CuO (copper(II) oxide) [P63/mmc], +3% isotropic strain within the (0001) plane by PBE+D3(BJ) → length of lattice vector a 3.301 angstrom, crystallographic density Dx 5.193 g/cm^3, average nearest-neighbor distance 1.907 angstrom, minimum first-shell distance around O 1.906 angstrom, largest O–ligand distance in the first coordination shell 1.908 angstrom, strain perpendicular to the (0001) plane -4.854 % [experiment: unstrained CuO (tenorite, C2/c): density 6450 kg/m³]
Re2S5SeTa, 2D sheet, uniaxial strain of -1.2% in the sheet plane, transverse to the shortest primitive vector by SevenNet-l3i5 (machine-learned potential) → E_strain 0.960 meV atom⁻¹, uniaxial membrane stress (negative in compression) -0.828 N/m
NaAgCl2 [P4/mmm] by LDA+SOC → mh* (harmonic average over directions) 0.646 mₑ
C2NbV [R-3m], constrained to the TaNbC2 lattice by DFT (r2SCAN) → calculated band-gap energy 0.00 eV
rock-salt potassium bromide by rSCAN → calculated minimum direct band gap 4.875 eV [experiment: band gap 7.3 eV (threshold of recombination-luminescence excitation)]
CrMnP2 [P-3m1] by DFT (LDA) → magnetic moment per atom 0.30 μ_B/atom
wurtzite indium(III) nitride, +1% isotropic strain within the (0001) plane by DFT-PBEsol → mean atomic volume 15.6 A^3/atom [experiment: unstrained InN (P63mc): volume 15.39 Å³/atom (diffraction)]
Al6TaW [C2/m] by DFT-PBE → crystallographic density Dx 7.016 g/cm^3, average nearest-neighbor distance 2.707 angstrom, length of lattice vector a 9.252 angstrom, unit cell dimension b 3.886 angstrom, length of lattice vector c 7.606 angstrom, lattice angle β of the conventional cell 114.3 degrees
Hf3Se4Te4Zr, 2D sheet by DFT (LDA) → workfunction 5.03 eV
Cl3Cs2GeI3 [R3m], uniaxial strain ∥ [0001]: -0.75% by hybrid DFT (HSE06) → calculated band-gap energy 1.10 eV
NbO8ScSi2 [I-4m2] by DFT (r2SCAN) (remark: doubtful: it includes the strain energy of another functional's geometry) → heat of formation -3.14 eV/atom
Pb4SSeTe2 [Pmm2] by DFT (LDA) (remark: doubtful: the gap is so narrow that the bands may be crossed or inverted) → calculated band-gap energy 0.07 eV
CuPt-ordered GaInSb2 [R3m], under 4 GPa by DFT (LDA) → mean atomic volume 29.1 A^3/atom
Mn [Im-3m] by MEAM (force field) → bulk elastic modulus 136 GPa [experiment: Mn (I-43m): bulk modulus 118 GPa (293 K)]
BN [F-43m], at 3 GPa by DFT (r2SCAN) → mh* (harmonic average over directions) 0.502 mₑ
Pb2SSe [R-3m], +0.5% isotropic strain within the (0001) plane by PW91 → E_strain 0.297 meV atom⁻¹, mean in-plane stress σ∥ (positive = tensile) 0.366 GPa
chalcopyrite silver gallium telluride by PET-MAD-S 1.6 (machine-learned potential) → Voigt–Reuss–Hill shear modulus 16.73 GPa, VRH Young's modulus 44.69 GPa, elastic stiffness c11 61.07 GPa, elastic stiffness c12 40.60 GPa, elastic stiffness c13 37.83 GPa, elastic stiffness c33 54.71 GPa
Ga2SSe, 2D sheet, +1% equibiaxial in-plane strain by HSE06@PBE → calculated minimum direct band gap 2.716 eV
SnTe (tin(II) telluride) [R-3m], constrained to the GeTe lattice by WC → calculated band-gap energy 0.00 eV [experiment: unstrained SnTe (Fm-3m): band gap 0.18 eV]
rock-salt tantalum monocarbide, uniaxial strain ∥ [111]: +1% by DFT-PBE → DOS within ~0.2 eV of EF 0.324 states/eV per atom, avg. Fermi velocity vF 9.359 10⁵ m/s, E_strain 1.261 meV atom⁻¹, uniaxial normal stress (compression negative) 4.138 GPa
AsMg2RbSe [I-4m2] by PBE+D3(BJ) → lowest optical phonon frequency at Γ (imaginary shown as negative) 34.43 cm^-1
InTe [Pm-3m] by revPBE (remark: doubtful: it includes the strain energy of another functional's geometry) → E − E(I4/mcm) 218.8 meV atom⁻¹
LiGaO2 (lithium gallium oxide) [Imma] by DFT-PBEsol → heat of formation -1.95 eV/atom
Ge2NbSi6Ti2Zr [C222], +0.8% isotropic strain within the (010) plane by DFT-PBEsol → mean atomic volume 15.1 A^3/atom
Be3Bi2InP [P-6m2] by DFT-PBE → heat of formation 0.18 eV/atom
Hf2LaNaO6 [I-42m], uniaxial strain ∥ [001]: +1% by DFT-PBEsol → length of lattice vector a 5.618 angstrom, length of lattice vector c 8.319 angstrom, crystallographic density Dx 7.779 g/cm^3, average nearest-neighbor distance 2.160 angstrom, minimum first-shell distance around O 2.059 angstrom, largest O–ligand distance in the first coordination shell 2.080 angstrom
O9Pb3Ti2Zr [P4mm], uniaxial strain ∥ [110]: +2% by DFT-PBE → calculated minimum direct band gap 2.570 eV
AlN3Sc2 [Immm], +3% isotropic strain within the (001) plane by GW (G0W0@PBE) → calculated minimum direct band gap 2.846 eV
fluorite-type CoSi2 [Fm-3m], -1% biaxial strain in the (001) plane by SevenNet-l3i5 (machine-learned potential) (remark: without LO-TO splitting) → top zone-centre optical mode 311 cm^-1
La2Ag17 [R-3m] by DFT-PBEsol → mean atomic volume 19.1 A^3/atom
PbSe (lead(II) selenide), 2D sheet, -2% equibiaxial in-plane strain by DFT-PBEsol → mh* (harmonic average over directions) 0.096 mₑ, E_strain 11.11 meV atom⁻¹, avg. in-plane σ2D (tension > 0) -1.953 N/m
NbRu2Ti [Fm-3m] by rSCAN → avg. Fermi velocity vF 3.473 10⁵ m/s